{"formula": "In3Ga2B2P7", "sg": "R3m", "xc": "HSE06", "calculated minimum vertical band gap [eV]": 0.540, "direction-averaged hole mass mh (harmonic mean) [m0]": 0.273}
{"formula": "monoclinic ordered Si0.25Ge0.75C", "sg": "Pm, #6", "xc": "PBEsol", "formation energy [eV/atom]": 0.82}
{"formula": "Hg2InAlI4", "sg": "P1", "xc": "r2SCAN", "lowest optical phonon frequency at Γ (imaginary shown as negative) [cm⁻¹]": 11.59}
{"formula": "tetragonal CaAgBiO4", "sg": "I-4, #82", "xc": "MACE-MPA-0 (machine-learned potential)", "lowest optical phonon frequency at Γ (imaginary shown as negative) [cm⁻¹]": 57.17}
{"formula": "rhombohedral Sr2LaTaSe6", "sg": "R-3, #148", "case": "using the Ba2LaTaSe6 cell parameters", "xc": "TPSSh", "calculated electronic band gap [eV]": 1.32}
{"formula": "Ag2ZnAsS4", "sg": "I-42m", "xc": "SG4", "formation energy [eV/atom]": -0.12}
{"formula": "rhombohedral CaBi2TiO6", "sg": "R3, #146", "xc": "PBEsol", "bulk modulus B0 [GPa]": 93}
{"formula": "trigonal NiS2", "sg": "P-3m1, #164", "xc": "SG4", "DOS near EF (about ±0.2 eV) [states/eV per atom]": 0.430, "average band velocity magnitude at EF [10⁵ m/s]": 3.986}
{"formula": "cubic ordered Mg0.75Cd0.25Te", "sg": "P-43m, #215", "case": "under uniaxial strain of -1.5% in the [111] direction", "xc": "HSE06", "average volume per atom [Å^3/atom]": 33.9}
{"formula": "cubic Cs2NaIrCl6", "sg": "Fm-3m, #225", "xc": "r2SCAN+D3(BJ)", "remark": "without LO-TO splitting", "highest optical phonon frequency at Γ [cm⁻¹]": 334}
{"formula": "rhombohedral BaTiO3", "sg": "R3m", "case": "at 8 GPa", "xc": "PET-OMAD-S (machine-learned potential)", "Voigt–Reuss–Hill shear modulus [GPa]": 89.00, "polycrystalline Young's modulus (Hill) [GPa]": 225.7, "C11 [GPa]": 328.1, "C12 [GPa]": 104.2, "C13 [GPa]": 70.07, "C33 [GPa]": 316.3, "measured": "BaTiO3 (P4mm) at ambient pressure: Young's modulus = 113 GPa (piezoelectric ceramic); BaTiO3 (tetragonal, P4mm) at ambient pressure: shear modulus = 67 GPa (polycrystal, 293 K)"}
{"formula": "delafossite CuGaO2", "sg": "R-3m, #166", "xc": "BEEF-vdW", "remark": "without LO-TO splitting", "highest optical phonon frequency at Γ [cm⁻¹]": 671, "measured": "highest zone-centre phonon = 729 cm⁻¹ (rhombohedral delafossite, Raman spectroscopy)"}
{"formula": "Pt3Si2", "sg": "R-3m", "case": "on the lattice of Co3Si2", "xc": "r2SCAN", "mean nearest-neighbour (NN) spacing [Å]": 2.278, "average Pt-site bond length (11 nearest neighbors) [Å]": 2.508}
{"formula": "monoclinic Cu2GeSTe2", "sg": "Cm, #8", "xc": "r2SCAN", "DOS near EF (about ±0.4 eV) [states/eV per atom]": 0.291, "highest Γ-point phonon frequency of the simulation cell [cm⁻¹]": 285.0}
{"formula": "orthorhombic perovskite YInO3", "case": "under an applied pressure of 4.5 GPa", "xc": "PBEsol", "average volume per atom [Å^3/atom]": 12.5, "measured": "YInO3 (P63cm) at ambient pressure: volume = 13.86 Å³/atom (diffraction)"}
{"formula": "tetragonal CsRbHgGeSe4", "sg": "I-4, #82", "xc": "r2SCAN", "formation energy [eV/atom]": -0.82}